First-principles data

## Ba8As5S (space group I-4)
r²SCAN+rVV10 results
elastic shear modulus: 18.4 GPa
Young's modulus E: 46.8 GPa
lateral contraction ratio ν: 0.28
density: 5.21 g/cm3
bulk modulus −V(∂P/∂V): 34.9 GPa
Ranganathan–Ostoja-Starzewski anisotropy index: 0.42

## PdBrCl (space group P21/c)
r²SCAN + SOC results
spin-orbit-induced spin splitting in the valence band: 0.00 meV
valence-band linear Rashba/Dresselhaus spin-splitting coefficient: 0.00 eV Å
conduction band spin-splitting energy: 0.00 meV
SOC-induced spin-splitting parameter α (conduction band): 0.00 eV Å

## V6W5Mn (space group Immm)
r2SCAN meta-GGA results
elastic shear modulus: 89.0 GPa
Young's modulus E: 235 GPa
lateral contraction ratio ν: 0.32
density: 12.5 g/cm3
bulk modulus −V(∂P/∂V): 218 GPa
Ranganathan–Ostoja-Starzewski anisotropy index: 0.31

## Cu6Zn5Ga (space group Cmmm)
r2SCAN meta-GGA results
small-sphere absorption in water over the 400–700 nm range: 22 μm²/μm³
small-sphere absorption in water over the 700–1350 nm range: 0.79 μm²/μm³

## Rh3Al (space group P63/mmc)
r2SCAN meta-GGA results
colour parameter L*: 86
CIELAB a*: 1
CIELAB b*: 7
C* value in CIELAB color space: 7

## Rb2AgCu2Cl6 (space group C2/m)
r²SCAN+rVV10 results
computed bandgap energy: 0.00 eV

## Bi4Cu3V2O14 (space group P-1)
r²SCAN+U results
volume per atom: 13.5 Å³/atom
measured: volume = 13.40 Å³/atom (293 K, diffraction)

## Ca2Pt4CuGe3 (space group P-4m2)
r2SCAN meta-GGA results
ε1 at 633 nm: -7.5
imaginary permittivity ε″ at 633 nm: 14